Computed values

Li₂Zr₃N₄ [#156] | DFT-r2SCAN | shear modulus: 106 GPa | Young's modulus: 251 GPa
NiIr7 [Fm-3m], (111) surface | RPBE (remark: on the NiIr3 side of (111), next to Ir) | barrier to splitting gaseous H2O in RPBE: 0.69 eV | transition-state energy for splitting H2O in RPBE: 0.69 eV | energy of H2O's fragments side by side in RPBE: 0.20 eV
tetragonal zircon bismuth vanadate [#141] | r2SCANh | volume: 14.2 Å³ per atom [experiment: volume = 14.63 Å³/atom (diffraction)]
cubic lutetium pyrogermanate | r2SCAN+rVV10 | density: 8.59 g/cm³ | energy above competing phases: -65 meV/atom | cohesive energy: 6.30 eV/atom
LiBa₂AgSe₂F₂ [#115] | DFT-HSE06 | energy of formation: -2.43 eV per atom
Ag₃As₂O₇ [#62] | DFT-r2SCAN | calculated band gap: 0.00 eV
LaAu₂Cd₉ [#141] | DFT-r2SCAN | volume: 21.7 Å³ per atom
CsMg₂BiTe [#62] | HSE06+D3 | calculated least direct gap: 1.41 eV | calculated band gap with spin-orbit coupling: 1.00 eV | density: 5.17 g/cm³ | energy above competing phases: 6 meV/atom
Y5GaTe4 [C2/c] | r2SCAN+rVV10 | energy of formation: -1.45 eV per atom
Lu₄Zr₃O₁₀SCl₂ [#6] | r2SCAN+rVV10 | density: 7.24 g/cm³ | energy above competing phases: 24 meV/atom | cohesive energy: 7.13 eV/atom
Y₆Mg₅Si₄ [#71] | DFT-r2SCAN | shear modulus: 32 GPa | Young's modulus: 81 GPa
Fe₂AlB₂ [#65] | DFT-r2SCAN | density: 5.88 g/cm³ | energy above competing phases: 5 meV/atom | cohesive energy: 5.37 eV/atom | states at Fermi level: 0.13 per eV per atom
CaNi₂Ga₂ [#139] | DFT-r2SCAN | calculated band gap: 0.00 eV
IrTe₃ [#204], (110) face, another termination | r2SCAN+rVV10 | surface energy: 0.20 J/m²
HfC (hafnium carbide) [#194] | DFT-r2SCAN | energy of formation: -0.83 eV per atom [experiment: HfC (B1, Fm-3m): formation enthalpy = -230.3 kJ/mol (298 K)]
C15 HfW₂, (110) face | DFT-PBEsol | surface energy: 3.36 J/m²
LiSi₃As₃ [#176] | r2SCAN+rVV10, for its lowest face | surface energy: 0.26 J/m² | ionisation energy of the face: 4.37 eV
Sc2Ga2Al5 [P4/mmm], (001) surface | the study of adsorption in BEEF-vdW (on RPBE's structures) | spread of the adsorption energy of Cl over BEEF-vdW's ensemble: 0.17 eV
Lu₂SiO₅ (LSO) [#14], (100) face | DFT-r2SCAN | surface energy: 0.78 J/m²
Ni₂IrPt [#166], (10-11) face | DFT-r2SCAN | surface energy: 2.34 J/m²
Ru₂MnIn [#225] | DFT-r2SCAN | bulk modulus: 188 GPa
ZnPtO₂ [#47] | DFT-r2SCAN | volume: 12.5 Å³ per atom
Ba₃Mo₂O₉ [#167], (11-26) face | DFT-r2SCAN | surface energy: 0.58 J/m²
beta′-molybdenum trioxide | r2SCAN+U | density: 4.47 g/cm³ | energy above competing phases: -37 meV/atom [experiment: MoO3 (orthorhombic, Pnma): density = 4.692 g/cm³]